ordered MoS$_{0.25}$Se$_{1.75}$ (space group P3m1, trigonal), (0001) biaxial strain, ε = -0.5%
functional: PBE+D3(BJ)
average volume per atom: 19.3 Å3/atom

InGaN2 (space group P3m1), -1% uniaxial strain along [11-20]
functional: PBE+D3
average volume per atom: 13.9 Å3/atom

LaLuAl$_2$O$_6$ (space group P$\bar{3}$m1, trigonal), at 12 gigapascals
functional: PET-OMat-S+D3(BJ) (machine-learned potential)
average volume per atom: 11.5 Å3/atom

SiC (space group P63/mmc), +2% uniaxial strain along [11-20]
functional: non-SCC DFTB (tight binding)
average volume per atom: 11.6 Å3/atom
measured: unstrained SiC (R3m): volume = 10.33 Å³/atom (diffraction)

LiRuZn2 (space group Fm-3m)
functional: MACE-MPA-0 (machine-learned potential)
average volume per atom: 13.8 Å3/atom

GaGeSiO$_6$ (space group P2, monoclinic), (010) biaxial strain, ε = -1.5%
functional: LDA
average volume per atom: 15.9 Å3/atom

HfSnO$_4$ (space group Cmmm, orthorhombic), [010] axis strained uniaxially by -1%
functional: PET-MAD-S 1.6 (machine-learned potential)
average volume per atom: 12.2 Å3/atom

Rb$_2$Cr$_2$O$_7$ (rubidium dichromate) (space group C2/c, monoclinic), [010] axis strained uniaxially by -3%
functional: PET-OMat-S (machine-learned potential)
average volume per atom: 19.0 Å3/atom
measured: unstrained Rb2Cr2O7 (C2/c): volume = 17.69 Å³/atom (diffraction)

Cs$_2$AgYCl$_6$ (space group Fm$\bar{3}$m, cubic), [001] axis strained uniaxially by +4.5%
functional: PBEsol
average volume per atom: 30.1 Å3/atom

Al$_2$B$_3$N$_5$ (space group C2, monoclinic), (001) biaxial strain, ε = -1.5%
functional: PET-OMAD-S (machine-learned potential)
average volume per atom: 7.4 Å3/atom

MgHfInC (space group P$\bar{6}$m2, hexagonal)
functional: r2SCAN
average volume per atom: 17.9 Å3/atom

CaSr4 (space group R-3m)
functional: PBEsol
average volume per atom: 49.6 Å3/atom

MnPdNiGe (space group F$\bar{4}$3m, cubic)
functional: PET-OMat-S (machine-learned potential)
average volume per atom: 13.7 Å3/atom

Pr$_2$Co$_2$SiS$_8$ (space group Cmc2$_1$, orthorhombic)
functional: PBE
average volume per atom: 20.5 Å3/atom

GaSBr (space group Pmmn, orthorhombic)
functional: rev-vdW-DF2
average volume per atom: 23.1 Å3/atom

Ga3AlO6 (space group Cm), -3% biaxial strain in the (001) plane
functional: PBEsol
average volume per atom: 9.8 Å3/atom

MoCuAl$_{10}$ (space group R$\bar{3}$, rhombohedral)
functional: r2SCAN
average volume per atom: 15.2 Å3/atom

ordered In$_{0.2}$Ga$_{0.2}$Al$_{0.6}$N (space group R3m, rhombohedral), (0001) biaxial strain, ε = -1%
functional: PBE
average volume per atom: 11.7 Å3/atom

ordered CdS$_{0.5}$Se$_{0.5}$ (space group P3m1, trigonal), at 0.5 gigapascals
functional: PBE+D4
average volume per atom: 26.7 Å3/atom

Heusler MgNi$_2$In (space group Fm$\bar{3}$m, cubic), (001) biaxial strain, ε = -1.5%
functional: MACE-MPA-0 (machine-learned potential)
average volume per atom: 14.7 Å3/atom

ordered Mg$_{0.6}$Zn$_{0.4}$O (space group R$\bar{3}$m, rhombohedral), at 2 gigapascals
functional: rigid-ion Morse (force field)
average volume per atom: 9.2 Å3/atom

GaAl3As4 (space group P2/m), +2% biaxial strain in the (100) plane
functional: SevenNet-l3i5 (machine-learned potential)
average volume per atom: 19.3 Å3/atom

YNi (space group Pm-3m)
functional: PET-OMat-S (machine-learned potential)
average volume per atom: 19.3 Å3/atom
measured: YNi (Pnma): volume = 20.34 Å³/atom (diffraction)

VWC2 (space group Pmm2), -3% biaxial strain in the (001) plane
functional: optB88-vdW
average volume per atom: 9.6 Å3/atom

CuHfTiAs$_3$ (space group Pmm2, orthorhombic)
functional: PBEsol
average volume per atom: 16.6 Å3/atom

WRuIr$_2$O$_8$ (space group Pmmm, orthorhombic), (001) biaxial strain, ε = -1.5%
functional: SevenNet-l3i5 (machine-learned potential)
average volume per atom: 11.0 Å3/atom

In3GaAlN5 (space group R3m)
functional: r2SCAN
average volume per atom: 13.7 Å3/atom

L10 PtMn
functional: PBE
remark: not the ground state
average volume per atom: 15.1 Å3/atom
measured: volume = 14.66 Å³/atom (diffraction)

cubic perovskite cesium lead triiodide
functional: PBEsol
average volume per atom: 49.0 Å3/atom
measured: CsPbI3 (Pnma): volume = 47.46 Å³/atom (295 K, diffraction)

GeC$_3$O$_8$ (space group C2, monoclinic)
functional: PBEsol
average volume per atom: 8.8 Å3/atom

RhCuAl$_3$ (space group P$\bar{3}$m1, trigonal)
functional: SevenNet-l3i5 (machine-learned potential)
average volume per atom: 15.5 Å3/atom

ordered Ca$_{0.5}$Sr$_{0.5}$RuO$_3$ (space group Imm2, orthorhombic)
functional: PBEsol
average volume per atom: 11.6 Å3/atom